boron monoarsenide (P6_3/mmc, No. 194) by MS-PBEl -> theoretical energy band gap 0.0 eV [experiment: BAs (cubic (zinc blende), F-43m): band gap = 1.82 eV (single crystal, 300 K, UV-visible absorption)]
InIrLiNb (F-43m, No. 216) by DFT-HSE06 -> theoretical energy band gap 1.1 eV